First-principles data

Within DFT-PBE, ordered Zr<sub>0.5</sub>Hf<sub>0.5</sub>O<sub>2</sub> in I-4m2, #119 is found to have a lattice parameter a of 4.018 Å, a c of 10.68 Å, a D<sub>calc</sub> of 6.428 g/cm3, an avg. NN distance r<sub>NN</sub> of 2.075 Å and a shortest interatomic distance of 2.070 Å. In experiments on NiFe (tetrataenite, P4/mmm), the density is 8.275 g/cm³ (calculated from cell). Within DFT-PBE, NiFe in R-3m is found to have a lattice parameter a of 2.515 Å, a c of 12.40 Å, a D<sub>calc</sub> of 8.402 g/cm3, an avg. NN distance r<sub>NN</sub> of 2.515 Å and a shortest interatomic distance of 2.515 Å. Experimentally, BaAg2SnS4 (I222) has a = 6.854, b = 7.127, c = 8.117 Å (diffraction, on the paper's own axes). Within DFT (r2SCAN), BaAg2SnS4 in I222 is found to have a lattice parameter a of 6.848 Å, a b-axis lattice constant of 7.237 Å and a c of 8.193 Å. Within DFT-PBE, MnCoNi<sub>2</sub> in Pmmm, #47 is found to have a lattice parameter a of 2.556 Å, a b-axis lattice constant of 3.549 Å, a c of 5.053 Å, a D<sub>calc</sub> of 8.378 g/cm3, an avg. NN distance r<sub>NN</sub> of 2.481 Å and a shortest interatomic distance of 2.447 Å.